Simulation summary

Compound & Symmetry & System & Functional & Remark & WF [eV] & experiment \\
\hline
cubic Al(001) surface & Fm-3m & film thickness 10.0 Å & r²SCAN+D4 & - & 4.39 & work function 4.41 eV (fcc, (001) face) \\
rhombohedral VCl$_{3}$ & R-3 & 2D form, thickness of 2 layers & revPBE & - & 5.68 & - \\
orthorhombic WVO$_{4}$(010) surface & Cmmm & film thickness 3.4 Å & WC & - & 4.93 & - \\
hexagonal CrMo$_{3}$C$_{2}$N$_{2}$(11-20) surface & P-6m2 & film thickness 7.1 Å & LDA & doubtful & 4.45 & - \\
rhombohedral TaSTe & R3m & 2D form, thickness of 4 layers & rVV10 & doubtful & 4.98 & - \\
Pd & - & (10-10)-oriented film, ~9 Å thick, outermost Pd replaced by Rh & PBEsol & - & 5.43 & - \\
AgCuIn$_{4}$ & - & (100)-oriented film, ~10 Å thick, outermost In replaced by Pd & PBEsol & - & 4.58 & - \\
hexagonal HfVN$_{2}$(11-20) surface & P-6m2 & film thickness 8.9 Å & r²SCAN & doubtful & 2.66 & - \\
bcc W(110) surface & - & film thickness 6.7 Å & r²SCAN & - & 4.92 & work function 4.87 eV (single crystal, (110) face, extrapolated to 0 K from 1845-2136 K, surface ionisation) \\
monoclinic ordered Zr$_{0.5}$Ti$_{0.5}$SeTe & Pm & 2D form, thickness of 3 layers & r²SCAN & doubtful & 5.13 & - \\
orthorhombic CuAl$_{2}$(010) surface & Cmmm & film thickness 17.4 Å & revPBE+D3(BJ) & - & 4.35 & - \\
monoclinic TiSnS$_{2}$Se$_{2}$ & P2/m & 2D form, 1L nanosheet & MS2 & - & 5.92 & - \\
tetragonal PtPb$_{4}$(100) surface & P4/nbm & film thickness 6.7 Å & PBEsol & - & 3.64 & - \\
tetragonal Fe$_{3}$PtPd$_{2}$(110) surface & P4/mmm & film thickness 7.7 Å & PBEsol & - & 4.52 & - \\
FeB & - & (001)-oriented film, ~7 Å thick, outermost B replaced by Ga & RPBE & - & 4.05 & - \\
ordered In$_{0.5}$Ga$_{0.5}$S & - & Ge$_{\mathrm{Ga}}$ defect in a sheet, 11.1% Ge-doped & PBEsol & doubtful & 4.96 & - \\
orthorhombic Ru$_{2}$CoNi$_{3}$Al$_{6}$(010) surface & Cmmm & film thickness 6.2 Å & PBEsol & - & 4.78 & - \\
C54 TiSi$_{2}$(100) surface & - & film thickness 3.6 Å & r²SCAN & - & 3.93 & TiSi2 (Fddd): work function 3.95 eV \\
hexagonal CrSi$_{2}$(0001) surface & P6$_{4}$22 & film thickness 12.6 Å & r²SCAN & doubtful & 4.16 & CrSi2 (C40, P6222): work function 3.9 eV \\
ε-CoSi(001) surface & - & film thickness 8.8 Å & PBE & - & 4.52 & CoSi (P213): work function 4.87 eV (polycrystal) \\
Mo2AsP & Pmn21 & (100) surface, 4.9 Å film & PBEsol & - & 4.62 & - \\
orthorhombic Ga$_{3}$AsBi$_{2}$(010) surface & Imm2 & film thickness 19.4 Å & PBE & - & 4.12 & - \\
cubic Al$_{3}$Ag(111) surface & Pm-3m & film thickness 18.8 Å & RPBE+D3 & - & 3.99 & - \\
δ-TiH$_{2}$(110) surface & - & film thickness 14.1 Å & r²SCAN & - & 3.10 & - \\
monoclinic CoNiSi$_{4}$(100) surface & C2/m & film thickness 6.2 Å & LDA & - & 5.13 & - \\
TaMoC2 & Imm2 & (100) surface, 7.4 Å film & PBEsol & - & 4.13 & - \\
Ta3CN2 & Amm2 & (010) surface, 4.6 Å film & WC & - & 4.14 & - \\
AlN & - & neutral V$_{\mathrm{N}}$ defect in a sheet, calculated in a cell of 32 atoms & PBE & - & 2.63 & - \\
tetragonal Hf$_{4}$N$_{3}$(100) surface & I4/mmm & film thickness 4.5 Å & PBEsol & - & 2.36 & - \\
tetragonal ordered Zr$_{0.2}$Ti$_{0.8}$N(001) surface & I4/m & film thickness 8.7 Å & PBE & - & 2.66 & - \\
WVSeS3 & - & sheet & PBE & doubtful & 5.45 & - \\
graphite (C) & P63/mmc & sheet, 4 layers & vdW-DF2 & - & 4.54 & C (graphene monolayer, P63/mmc): work function 4.4 eV (monolayer, UPS) \\